Calculated properties

PbSO₄ (lead sulfate) (Pmn2₁, No. 31) / DFT (PBE) / volume per atom 15.8 Å³ per atom
anti-La2O3-type Mg₃Sb₂ / r2SCAN+D3(BJ) / volume per atom 25.6 Å³ per atom; vs observed: volume 26.18 Å³/atom (diffraction)
Al1 In1 Te3 (P6₃/mmc, No. 194), 6 GPa / PBE+D3(BJ) / volume per atom 28.1 Å³ per atom
cubic perovskite lead metastannate, 6 GPa / PET-OMat-S (machine-learned potential) / volume per atom 13.5 Å³ per atom; vs observed: PbSnO3 (Fd-3m) at ambient pressure: volume 15.39 Å³/atom (diffraction)
Nb1 O4 Ta1 (Pmn2₁, No. 31) / DFT (PBE) / volume per atom 12.0 Å³ per atom
Rb2KAlF6 (Fm-3m) / PBEsol+D3 / volume per atom 15.9 Å³ per atom
hexagonal-diamond Ge (P63/mmc) / GFN1-xTB (tight binding) / volume per atom 24.3 Å³ per atom; vs observed: Ge (Fd-3m): volume 22.63 Å³/atom (298 K, diffraction)
Al2PAs (Cm), -1.6% biaxial strain in the (001) plane / PET-OMat-S (machine-learned potential) / volume per atom 21.6 Å³ per atom
SnC3 (Imm2) / DFT (PBEsol) / volume per atom 10.5 Å³ per atom
Ge1 O8 Sn3 (Pmmm, No. 47), (001) in-plane biaxial strain of -0.5% / PET-OMat-S (machine-learned potential) / volume per atom 11.8 Å³ per atom
BiSb (bismuth antimonide) (F4̄3m, No. 216) / PBE+D3 / volume per atom 44.1 Å³ per atom
Mg1 O4 Zn3 (P3m1, No. 156), 6 GPa / DFT (PBEsol) / volume per atom 11.4 Å³ per atom
Ba2 O6 Sn1 Ti1 (P4mm, No. 99) / DFT (PBE) / volume per atom 14.1 Å³ per atom
Hg1 Pb1 Te2 (P3m1, No. 156) / DFT (r2SCAN) / volume per atom 41.2 Å³ per atom
Ga1 Lu3 O6 (R3, No. 146) / DFT (PBE) / volume per atom 12.7 Å³ per atom
Cd3 La1 (Fm3̄m, No. 225), 3 GPa / DFT (PBEsol) / volume per atom 23.1 Å³ per atom
Al3 As2 In1 P2 (Pmm2, No. 25) / DFT (r2SCAN) / volume per atom 22.9 Å³ per atom
In4Ga2PAs5 (C2), +0.75% biaxial strain in the (001) plane / DFT (PBEsol) / volume per atom 26.0 Å³ per atom
TiNbO4 (P-4m2), at 6 GPa / DFT (PBEsol) / volume per atom 9.7 Å³ per atom
NaTaO3 (R3c) / DFT (PBEsol) / volume per atom 11.9 Å³ per atom; vs observed: NaTaO3 (Pnma): volume 11.74 Å³/atom (diffraction)
rock-salt tin telluride / DFT-LDA / volume per atom 30.5 Å³ per atom; vs observed: volume 31.11 Å³/atom (diffraction)
IrAl3 (R-3m), -1.6% uniaxial strain along [1-100] / DFT (PBEsol) / volume per atom 14.9 Å³ per atom
Al3 Co2 Rh1 (P3̄m1, No. 164) / DFT (PBE) / volume per atom 12.3 Å³ per atom
Hf3 Mo1 S8 (P3̄m1, No. 164) / r2SCAN+rVV10 / volume per atom 21.2 Å³ per atom
In1 N4 Sc2 Y1 (I4̄m2, No. 119), (110) in-plane biaxial strain of +1.2% / DFT (PBE) / volume per atom 13.0 Å³ per atom
Hf1 O4 Zr1 (C2/m, No. 12) / DFT (PBEsol) / volume per atom 14.1 Å³ per atom
α-quartz SiO2 (P3221), +1% biaxial strain in the (0001) plane / non-SCC DFTB (tight binding) / volume per atom 12.5 Å³ per atom; vs observed: unstrained SiO2 (P3221): volume 13.03 Å³/atom (diffraction)
Ge1 Si1 Sn1 (P3̄m1, No. 164), -2.25% uniaxial strain parallel to [112̄0] / PET-OMAD-S (machine-learned potential) / volume per atom 25.1 Å³ per atom
Ba2 O6 Ti1 Zr1 (P4/mmm, No. 123), space group Pmm2 prior to optimization / MACE-MPA-0 (machine-learned potential) / volume per atom 14.2 Å³ per atom
Ga2 N1 P1 (P3m1, No. 156) / DFT (r2SCAN) / volume per atom 15.6 Å³ per atom
Bi1 La2 O6 Ru1 (R3, No. 146) / DFT (PBE) / volume per atom 15.2 Å³ per atom
Ga3 In1 O6 (R32, No. 155) / SevenNet-l3i5 (machine-learned potential) / volume per atom 10.8 Å³ per atom